Simulation summary

tetragonal ZnBa2N2 (I4/mmm, #139); r2SCAN meta-GGA; bulk modulus: 58 GPa
trigonal Ga2Ge2SeS (P3m1, #156); r2SCAN+D4; bulk modulus: 39 GPa
rhombohedral SnBaF6 (R-3, #148); r2SCAN meta-GGA; bulk modulus: 43 GPa
monoclinic Ti4K2O9 (P2_1/m, #11); r2SCAN+U; bulk modulus: 82 GPa
monoclinic CuAgSb2Se4 (C2/c, #15); r2SCAN meta-GGA; bulk modulus: 28 GPa
monoclinic CrFeBi2O6 (P2_1, #4); r2SCAN+U; bulk modulus: 120 GPa
tetragonal Al4Ga4OsRu3 (P4mm, #99); r2SCAN meta-GGA; bulk modulus: 189 GPa
KWO3 (Pm-3m); r2SCAN+rVV10; bulk modulus: 231 GPa
monoclinic SrGe5P6Se18 (Pc, #7); r2SCAN+rVV10; bulk modulus: 21 GPa
Ca5MgZn8O2N8 (R-3m); r2SCAN meta-GGA; bulk modulus: 134 GPa
orthorhombic Bi2O3 (Iba2, #45); r2SCAN+rVV10; bulk modulus: 38 GPa [experimental value: Bi2O3 (alpha, monoclinic, P21/c): bulk modulus = 85.4 GPa (powder, 300 K, high-pressure synchrotron XRD)]
cubic Mg3Li12Si4 (I-43d, #220); r2SCAN meta-GGA; bulk modulus: 39 GPa